DFT results

At the MACE-MPA-0 (machine-learned potential) level, NaSn$_{3}$ (#221) (on the lattice of NaPb3) shows an isotropic aggregate V$_{P}$ of 2.487 km/s, a transverse elastic wave velocity in the polycrystal of 1.289 km/s and a Debye temperature (elastic) of 138.5 K. At the PET-OMat-S (machine-learned potential) level, RuTe2 (Pa-3) shows an isotropic aggregate V$_{P}$ of 4.920 km/s, a transverse elastic wave velocity in the polycrystal of 2.927 km/s and a Debye temperature (elastic) of 342.2 K. According to PET-OMat-S (machine-learned potential), cubic tetranickel nitride has an isotropic aggregate V$_{P}$ of 5.979 km/s, a transverse elastic wave velocity in the polycrystal of 2.825 km/s and a Debye temperature (elastic) of 434.8 K. According to SevenNet-0 (machine-learned potential), MgZnGa4O8 (F-43m) has an isotropic aggregate V$_{P}$ of 6.719 km/s, a transverse elastic wave velocity in the polycrystal of 3.427 km/s and a Debye temperature (elastic) of 517.1 K. According to PET-OMat-S (machine-learned potential), LiInCo4Se8 (F-43m) has an isotropic aggregate V$_{P}$ of 3.872 km/s, a transverse elastic wave velocity in the polycrystal of 1.655 km/s and a Debye temperature (elastic) of 205.3 K. At the SevenNet-0 (machine-learned potential) level, B2 cobalt aluminide (#221) shows an isotropic aggregate V$_{P}$ of 6.910 km/s, a transverse elastic wave velocity in the polycrystal of 3.495 km/s and a Debye temperature (elastic) of 514.8 K. In experiments on CoAl (Pm-3m), the Debye temperature is 630 K (calorimetric, adiabatic low-temperature calorimetry). At the MACE-MPA-0 (machine-learned potential) level, cesium tellurium chloride (Cs$_{2}$TeCl$_{6}$) (#225) shows an isotropic aggregate V$_{P}$ of 2.226 km/s, a transverse elastic wave velocity in the polycrystal of 1.314 km/s and a Debye temperature (elastic) of 131.3 K. According to PET-OMat-S (machine-learned potential), RuCuAl (F-43m) has an isotropic aggregate V$_{P}$ of 4.827 km/s, a transverse elastic wave velocity in the polycrystal of 1.208 km/s and a Debye temperature (elastic) of 165.8 K. At the SevenNet-l3i5 (machine-learned potential) level, CuFe$_{2}$Se$_{4}$ (#227) shows an isotropic aggregate V$_{P}$ of 4.313 km/s, a transverse elastic wave velocity in the polycrystal of 1.971 km/s and a Debye temperature (elastic) of 250.4 K. At the PET-OMat-S (machine-learned potential) level, rocksalt titanium nitride (#225) shows an isotropic aggregate V$_{P}$ of 9.508 km/s, a transverse elastic wave velocity in the polycrystal of 5.357 km/s and a Debye temperature (elastic) of 834.1 K. When TiN (Fm-3m) is measured, the longitudinal speed of sound is 9.4 km/s (Brillouin scattering), the transverse speed of sound is 5.72 km/s (Brillouin scattering) and the Debye temperature is 636 K (B1, calorimetric, computed per mole of metal atoms, not per mole of all atoms, low-temperature specific heat). According to PET-OMat-S (machine-learned potential), zincblende magnesium telluride has an isotropic aggregate V$_{P}$ of 3.366 km/s, a transverse elastic wave velocity in the polycrystal of 1.534 km/s and a Debye temperature (elastic) of 158.0 K. At the PET-OMat-S (machine-learned potential) level, MnFeGa$_{4}$O$_{8}$ (#216) (remark: not the ground state) shows an isotropic aggregate V$_{P}$ of 6.531 km/s, a transverse elastic wave velocity in the polycrystal of 3.199 km/s and a Debye temperature (elastic) of 478.1 K. At the MACE-MPA-0 (machine-learned potential) level, potassium hexachlorotellurate (K$_{2}$TeCl$_{6}$) (#225) (on the lattice of Tl2TeCl6) shows an isotropic aggregate V$_{P}$ of 2.474 km/s, a transverse elastic wave velocity in the polycrystal of 1.243 km/s and a Debye temperature (elastic) of 131.9 K. According to PET-MAD-S 1.6 (machine-learned potential), AgWO3 (Pm-3m) has an isotropic aggregate V$_{P}$ of 6.133 km/s, a transverse elastic wave velocity in the polycrystal of 3.025 km/s and a Debye temperature (elastic) of 444.4 K. At the rigid-ion Morse (force field) level, cubic strontium titanate (#221) shows an isotropic aggregate V$_{P}$ of 7.676 km/s, a transverse elastic wave velocity in the polycrystal of 4.368 km/s and a Debye temperature (elastic) of 630.2 K. As measured, it has a longitudinal speed of sound of 8.029 km/s (perovskite, cubic, 298 K, Hill average of single-crystal constants, ultrasonic pulse), a transverse speed of sound of 4.77 km/s (perovskite, isotropic aggregate) and a Debye temperature of 689.6 K (perovskite, cubic, 298 K, from elastic constants, Hill average of single-crystal constants, ultrasonic pulse). At the SevenNet-l3i5 (machine-learned potential) level, perovskite KMgF3 (Pm-3m) shows an isotropic aggregate V$_{P}$ of 6.412 km/s, a transverse elastic wave velocity in the polycrystal of 3.781 km/s and a Debye temperature (elastic) of 526.4 K. Measurements on KMgF3 (Pm-3m) find a longitudinal speed of sound of 6.62 km/s (perovskite structure, polycrystal), a transverse speed of sound of 3.934 km/s (perovskite, single crystal, 293 K, Hill average of single-crystal constants, ultrasonic pulse) and a Debye temperature of 557 K (perovskite, single crystal, 298 K, from elastic constants, from Hill average velocities, ultrasonic pulse). At the PET-MAD-S 1.6 (machine-learned potential) level, Ca$_{3}$Al (#225) shows an isotropic aggregate V$_{P}$ of 4.936 km/s, a transverse elastic wave velocity in the polycrystal of 2.696 km/s and a Debye temperature (elastic) of 284.5 K. At the DFT (PBE) level, TiCo$_{2}$Al (#123) shows an isotropic aggregate V$_{P}$ of 6.741 km/s, a transverse elastic wave velocity in the polycrystal of 3.746 km/s and a Debye temperature (elastic) of 536.7 K. At the PET-OMat-S (machine-learned potential) level, L12 NbRu$_{3}$ (#221) shows an isotropic aggregate V$_{P}$ of 6.026 km/s, a transverse elastic wave velocity in the polycrystal of 3.218 km/s and a Debye temperature (elastic) of 435.5 K. According to DFT (r2SCAN), In3Sb2As (P3m1) (remark: doubtful: the k-mesh, or the interpolation on it, may be too coarse) has an isotropic aggregate V$_{P}$ of 3.633 km/s, a transverse elastic wave velocity in the polycrystal of 1.886 km/s and a Debye temperature (elastic) of 196.0 K. At the DFT-LDA level, alpha-MnS (Fm-3m) (remark: not the ground state; doubtful) shows an isotropic aggregate V$_{P}$ of 5.494 km/s, a transverse elastic wave velocity in the polycrystal of 3.379 km/s and a Debye temperature (elastic) of 464.5 K. When it is measured, the Debye temperature is 299 K (NaCl type, 298 K, diffraction, X-ray Debye-Waller factors). According to MACE-MPA-0 (machine-learned potential), rocksalt magnesium oxide has an isotropic aggregate V$_{P}$ of 9.299 km/s, a transverse elastic wave velocity in the polycrystal of 5.739 km/s and a Debye temperature (elastic) of 885.6 K. Experimentally, it has a longitudinal speed of sound of 9.7 km/s (rock salt, polycrystal), a transverse speed of sound of 6.05 km/s (rock salt, polycrystal) and a Debye temperature of 946 K (limit as T approaches 0 K). At the MACE-MPA-0 (machine-learned potential) level, Cr$_{6}$GaAl (#200) shows an isotropic aggregate V$_{P}$ of 6.944 km/s, a transverse elastic wave velocity in the polycrystal of 4.053 km/s and a Debye temperature (elastic) of 580.3 K. At the MACE-MPA-0 (machine-learned potential) level, lead metasilicate (PbSiO$_{3}$) (#221) shows an isotropic aggregate V$_{P}$ of 5.238 km/s, a transverse elastic wave velocity in the polycrystal of 2.820 km/s and a Debye temperature (elastic) of 425.1 K. At the PET-OMat-S (machine-learned potential) level, Mg2Pb (Fm-3m) shows an isotropic aggregate V$_{P}$ of 3.391 km/s, a transverse elastic wave velocity in the polycrystal of 1.998 km/s and a Debye temperature (elastic) of 218.4 K. Experimentally, it has a Debye temperature of 244 K. At the DFT (r2SCAN) level, tin monosulfide (SnS) (#225) (on the lattice of PbS) shows an isotropic aggregate V$_{P}$ of 4.126 km/s, a transverse elastic wave velocity in the polycrystal of 2.480 km/s and a Debye temperature (elastic) of 273.3 K. Experimentally, unstrained SnS (Pnma) has a longitudinal speed of sound of 3.715 km/s (ultrasonic pulse echo) and a transverse speed of sound of 1701 m/s (ultrasonic pulse echo). Experimentally, unstrained SnS (orthorhombic layer, Pnma) has a Debye temperature of 300 K (calorimetric, three-dimensional Debye fit over narrow temperature range). At the DFT (PBE) level, L10 PdMn (#123) (remark: not the ground state) shows an isotropic aggregate V$_{P}$ of 4.777 km/s, a transverse elastic wave velocity in the polycrystal of 2.397 km/s and a Debye temperature (elastic) of 323.4 K. At the EAM (force field) level, L12 Fe$_{3}$Au shows an isotropic aggregate V$_{P}$ of 3.982 km/s, a transverse elastic wave velocity in the polycrystal of 1.868 km/s and a Debye temperature (elastic) of 266.7 K. At the DFT-LDA level, Al3PAs2 (Imm2) shows an isotropic aggregate V$_{P}$ of 6.423 km/s, a transverse elastic wave velocity in the polycrystal of 3.653 km/s and a Debye temperature (elastic) of 434.7 K. At the DFT (PBE) level, InGaAlP$_{3}$ (#44) shows an isotropic aggregate V$_{P}$ of 5.854 km/s, a transverse elastic wave velocity in the polycrystal of 3.344 km/s and a Debye temperature (elastic) of 391.4 K. At the GFN1-xTB (tight binding) level, fcc copper shows an isotropic aggregate V$_{P}$ of 3.565 km/s, a transverse elastic wave velocity in the polycrystal of 1.535 km/s and a Debye temperature (elastic) of 214.4 K. In experiments on it, the longitudinal speed of sound is 4700 m/s (mean value), the transverse speed of sound is 2243 m/s, or 2.243 km/s (polycrystal, unstressed, polarised parallel to later stress axis, EMAR) and the Debye temperature is 345 K (approximate). At the PET-OMAD-S (machine-learned potential) level, Mg$_{4}$TeSe$_{3}$ (#215) shows an isotropic aggregate V$_{P}$ of 4.061 km/s, a transverse elastic wave velocity in the polycrystal of 1.779 km/s and a Debye temperature (elastic) of 197.3 K.